tetragonal ordered In0.25Al0.75As in I4/mmm, tetragonal | PBEsol | calculated electronic band gap: 0.00 eV
orthorhombic ordered Ga0.75Al0.25P0.25As0.75 in Amm2, orthorhombic, +1.5% (001) biaxial strain, out-of-plane dimension fixed | HSE06 | calculated electronic band gap: 1.49 eV
Ca2Ni4B4ON in Cmmm | BEEF-vdW | calculated electronic band gap: 0.00 eV
AgAlS2 in P42/m, on the lattice of AgAlSe2 | r2SCAN0 | calculated electronic band gap: 5.03 eV [lab value: AgAlS2 (I-42d): band gap 3.19 eV (the energy of the direct band-edge exciton, at 300 K, by thermoreflectance spectroscopy, on a single crystal)]
triclinic ordered Cs0.5K0.5HO in P1, triclinic | PBEsol (remark: doubtful: it relaxed to a cell whose proportions differ from the given one's by over 8%) | calculated electronic band gap: 3.43 eV
trigonal Bi3Ga4In2P3 in P3m1, trigonal | PBEsol | calculated electronic band gap: 0.00 eV
trigonal ordered InP0.5As0.25Sb0.25 in P3m1, trigonal, under biaxial strain of -1% in the (0001) plane | MS2 | calculated electronic band gap: 0.00 eV
orthorhombic Mg2O5Te in Cmcm, orthorhombic | HSE06 | calculated electronic band gap: 4.11 eV
LiScO2 in I41/amd | evGW0@r2SCAN | calculated electronic band gap: 6.86 eV
monoclinic AlO4V in C2/m, monoclinic | r2SCAN | calculated electronic band gap: 2.97 eV
cubic Ba2H6Os in Fm-3m, cubic | HISS | calculated electronic band gap: 3.58 eV
tetragonal LiMgRbS2 in I-4m2, tetragonal, using the KLiMgS2 cell parameters | HSE06 | calculated electronic band gap: 4.40 eV
tetragonal CuInO3SeSr2 in P4/nmm, tetragonal, using the Sr2CuInO3S cell parameters | HISS+SOC | calculated electronic band gap: 2.53 eV [lab value: unstrained CuInO3SeSr2 (P4/nmm): band gap 1.88 eV (powder, diffuse reflectance)]
tetragonal As6Hf4PbSn in I-42m, tetragonal | r2SCAN | calculated electronic band gap: 0.00 eV
tetragonal Al3BN2P2 in P-4m2, tetragonal | PBEsol | calculated electronic band gap: 0.22 eV
cubic Mn7Pd in Fm-3m, cubic | PBEsol+SOC (remark: doubtful) | calculated electronic band gap: 0.00 eV